First-principles data

delafossite CoO2Pd (space group No. 166) was studied in rev-vdW-DF2, where its formation energy equals -0.99 eV/atom.
post-perovskite CaO3Pt was studied in optB88-vdW, where its bulk modulus equals 158 GPa.
As measured, CrK2O4 (Pnma) has a volume of 16.84 Å³/atom (diffraction). Within PBE+U, beta-CrK2O4 is found to have a volume of 17.8 Å³/atom.
PrAlO3 (space group R-3c) was studied in r2SCAN0, where its electronic permittivity equals 3.93.
Within B3LYP, tetragonal F4Sn (space group No. 139) is found to have a computed band gap of 5.71 eV.
Experimentally, Sb2Te3 (R-3m) has a formation enthalpy of -56.5 kJ/mol (rhombohedral, 298 K). Within LAK, rhombohedral Sb2Te3 is found to have a formation energy of -0.07 eV/atom.
Within GGA-PBEsol, Mn7SiO12 (space group I41/acd) is found to have a spin moment of Mn of 3.81 μB.
In experiments on CeCoIn5 (P4/mmm), a = 4.601, c = 7.54 Å (diffraction). CeCoIn5 (space group P4/mmm) was studied in r²SCAN, where its lattice constant a equals 4.635 Å and its lattice constant c equals 7.492 Å.
8H hexagonal perovskite Ba4LiO12Ta3 was studied in r2SCAN+rVV10, where its computed band gap equals 3.69 eV.
Within HSE06+D3, zircon-type O4PYb is found to have a computed least direct gap of 4.81 eV.
In experiments on O2Tb (Fm-3m), the optical gap is 2.0 eV (for charge transfer from O 2p to Tb 4f, at an unstated temperature, by diffuse reflectance). Within HSEsol, fluorite O2Tb (space group No. 225) (4f electrons in the valence) is found to have a computed least direct gap of 2.83 eV.
As measured, FeO3Si (Pbca) has a volume of 10.94 Å³/atom (diffraction). Within BLYP, ferrosilite (FeO3Si) (space group No. 61) is found to have a volume of 12.7 Å³/atom.
Within PBE0, trigonal Ba3NiO9Ta2 (space group No. 164) is found to have a spin moment of Ni of 1.75 μB.
As measured, BPO4 (I-4) has a = 4.342, c = 6.645 Å (tetragonal). Within rVV10, cristobalite-type BPO4 (space group I-4) is found to have a lattice constant a of 4.351 Å and a lattice constant c of 6.713 Å.
Experiment gives CdCs2Ge3Se8 (P212121) a volume of 31.10 Å³/atom (293 K, diffraction). orthorhombic CdCs2Ge3Se8 (space group No. 19) was studied in BLYP (remark: it relaxed far from the starting structure), where its volume equals 40.0 Å³/atom.
Within GGA-PBE, orthorhombic K2PdSe10 (space group No. 55) is found to have a volume of 31.8 Å³/atom.
Within revPBE, diopside (CaMgO6Si2) (space group No. 15) is found to have an electronic permittivity of 2.96.
In the lab, Zn4Si2O7(OH)2·H2O (Imm2) shows a volume of 11.46 Å³/atom (70 K, diffraction). Within vdW-DF2, hemimorphite (Zn4Si2O7(OH)2·H2O) is found to have a volume of 12.4 Å³/atom.
Within HSE06+D3, LuNi2B2C (space group I4/mmm) is found to have a volume of 10.1 Å³/atom.
Within r2SCAN+rVV10, FeGe(OH)6 (space group P1) is found to have a formation energy of -1.30 eV/atom.
cubic CeOs4P12 (space group No. 204) was studied in AM05, where its volume equals 15.2 Å³/atom.
In experiments on ZnAs2 (P21/c), the band gap is 0.92 eV. Within HSE06 with spin-orbit coupling, ZnAs2 (space group P21/c) (on the r2SCAN structure) is found to have a computed band gap of 0.90 eV.
Measurements on BaO9Ti4 (Pmmn) find a refractive index of 2.38 (orthorhombic, at 589 nm, least principal value). orthorhombic BaO9Ti4 (space group No. 59) was studied in GGA-PBE (remark: of the electrons alone, at long wavelengths), where its refractive index equals 2.38 and its birefringence equals 0.0631.
wolframite NiO4W was studied in rVV10 (remark: in its own antiferromagnetic order), where its net magnetic moment equals 0.00 μB/atom.
Measurements on PbSe (Fm-3m) find a volume of 28.67 Å³/atom (298 K, diffraction). rock salt PbSe (space group No. 225) was studied in LAK, where its volume equals 31.7 Å³/atom.
Within HSE06+D3, CSnZr2 MAX phase is found to have a bulk modulus of 155 GPa.
hexagonal Rh3Th7 (space group No. 186) was studied in HSE06, where its net magnetic moment equals 0.00 μB/atom.
When FeSe2 (Pnnm) is measured, the volume is 16.52 Å³/atom (198 K, diffraction). Within r²SCAN, ferroselite (FeSe2) is found to have a volume of 16.4 Å³/atom.
When InSe (R3m) is measured, a = 4, c = 24.946 Å (γ-3R, single crystal). Within r2SCAN+D3, gamma-InSe (space group R3m) is found to have a lattice constant a of 4.022 Å and a lattice constant c of 25.306 Å.
Experiment gives CNb2Sn (P63/mmc) a Young's modulus of 216 GPa. Within AM05, CNb2Sn MAX phase is found to have an isotropic shear modulus of 91.2 GPa, an isotropic Young's modulus of 234 GPa, an isotropic Poisson's ratio of 0.281, an elastic constant C11 of 284 GPa, an elastic constant C12 of 108 GPa and an elastic constant C13 of 136 GPa.
trirutile O6Sb2Zn was studied in HSE06+D3, where its formation energy equals -1.53 eV/atom.
When GdS3Sc (Pnma) is measured, a = 7.036, b = 9.457, c = 6.383 Å (diffraction, on the paper's own axes). Within r2SCAN0, orthorhombic GdS3Sc (space group No. 62) is found to have a lattice constant a of 7.044 Å, a lattice constant b of 9.520 Å and a lattice constant c of 6.423 Å.